Calculated properties

* MgAl2SiN4 (No. 31): r2SCAN volume 10 Å³ per atom
* CuIn5Te8 (No. 111): r2SCAN+rVV10 volume 34 Å³ per atom
* NiP2 (nickel diphosphide) (No. 61): r2SCAN volume 14 Å³ per atom [experiment: NiP2 (C2/c): volume 14.59 Å³/atom (diffraction)]
* InTiMo2O6 (No. 38): r2SCAN volume 14 Å³ per atom
* PtTe8 (No. 148): r2SCAN+rVV10 volume 29 Å³ per atom
* Ag5Fe4Ga3Se12 (No. 1): r2SCAN volume 24 Å³ per atom
* Y5Ge3C (No. 193): PBEsol volume 22 Å³ per atom
* BiF3 (bismuth trifluoride) (No. 62): r2SCAN volume 14 Å³ per atom [experiment: BiF3 (Fm-3m): volume 12.09 Å³/atom (295 K, diffraction)]
* SrIBr (strontium bromide iodide) (No. 164): vdW-DF-cx volume 41 Å³ per atom
* LiPdCuSn (No. 216): r2SCAN+rVV10 volume 15 Å³ per atom
* Sn8W8O33 (No. 1): r2SCAN+U volume 14 Å³ per atom
* NdTaO4 (C2/c): r2SCAN volume 13 Å³ per atom [experiment: volume 13.12 Å³/atom (diffraction)]
* PdTi8As4Te8 (No. 166): r2SCAN volume 22 Å³ per atom
* CrRhO3 (No. 33): HSE06 volume 10 Å³ per atom
* Ba4Mn2O7 (Cmce): r2SCAN volume 16 Å³ per atom
* Sb2Te3 (antimony telluride) (No. 51): r2SCAN+rVV10 volume 33 Å³ per atom [experiment: Sb2Te3 (R-3m): volume 31.97 Å³/atom (302 K, diffraction)]
* CdSn2O2(PO4)2 (P21/c): r2SCAN+rVV10 volume 12 Å³ per atom
* SrSnSe2 (No. 123): r2SCAN+rVV10 volume 29 Å³ per atom
* Ca15Ge9O32 (No. 1): r2SCAN volume 14 Å³ per atom
* Na6TaSbS8 (No. 81): r2SCAN+rVV10 volume 23 Å³ per atom
* hexagonal Ni2In: r2SCAN volume 14 Å³ per atom [experiment: volume 13.56 Å³/atom (diffraction)]
* IrCu2Zn (C2/m): r2SCAN volume 13 Å³ per atom
* TiTeO5 (No. 14): r2SCAN volume 11 Å³ per atom
* GdSnI8O23F (No. 1): r2SCAN+rVV10 volume 16 Å³ per atom
* Sc9Mg3O2 (P-3m1): r2SCAN volume 20 Å³ per atom
* ArHgXe34 (P-6m2): rev-vdW-DF2 volume 59 Å³ per atom
* Sc4Ir3Tl2 (Cmmm): r2SCAN volume 19 Å³ per atom
* arsenopyrite-type RuSbTe: r2SCAN+rVV10 volume 22 Å³ per atom
* HfGe2O6 (No. 136): r2SCAN volume 10 Å³ per atom
* Cs8TlPb8Br23 (No. 8): r2SCAN+rVV10 volume 40 Å³ per atom
* NiCu2Ga5 (No. 166): r2SCAN volume 15 Å³ per atom
* NiRhCu2ZnAl3 (R3m): r2SCAN volume 13 Å³ per atom